Calculated properties

| compound | space group | functional | remark | V/N [Å^3/atom] | experiment |
|---|---|---|---|---|---|
| Co3Ag2Al | C2/m | EAM (force field) | - | 14.2 | - |
| ZrSe | #63 | SevenNet-0 (machine-learned potential) | - | 20.5 | - |
| Cs2NiBr5 | I4mm | DFT-PBEsol | - | 35.5 | - |
| InAl2Ga2BP6 | #8 | MACE-MPA-0 (machine-learned potential) | - | 20.2 | - |
| Ni3Si | #139 | MACE-MPA-0 (machine-learned potential) | - | 10.8 | - |
| In2BP3 | #119 | DFT-PBEsol | - | 20.0 | - |
| MgZnAgF5 | #36 | DFT-PBEsol | - | 12.7 | - |
| RuAu2O5 | I4mm | rev-vdW-DF2 | - | 14.0 | - |
| Rb2HfCl6 | #148 | DFT-PBEsol | - | 28.6 | - |
| RbLiH2Br3Cl | #1 | PET-MAD-S 1.6 (machine-learned potential) | - | 26.5 | - |
| ZrTiSi2Te2 | #99 | DFT-PBEsol | - | 19.6 | - |
| TiPtGa | P63/mmc | DFT-PBEsol | - | 15.0 | - |
| CaPbGeO4 | #43 | BEEF-vdW | - | 15.7 | - |
| Mn3Si | #225 | DFT-r2SCAN | doubtful: the cells may be in different spin or electronic states, so their differences needn't come from the stated change | 10.8 | volume = 11.71 Å³/atom (diffraction) |
| IrNi5CuAu | #71 | SevenNet-l3i5 (machine-learned potential) | - | 12.3 | - |
| TiWRu3Ni3 | #115 | PET-OMat-S (machine-learned potential) | - | 13.1 | - |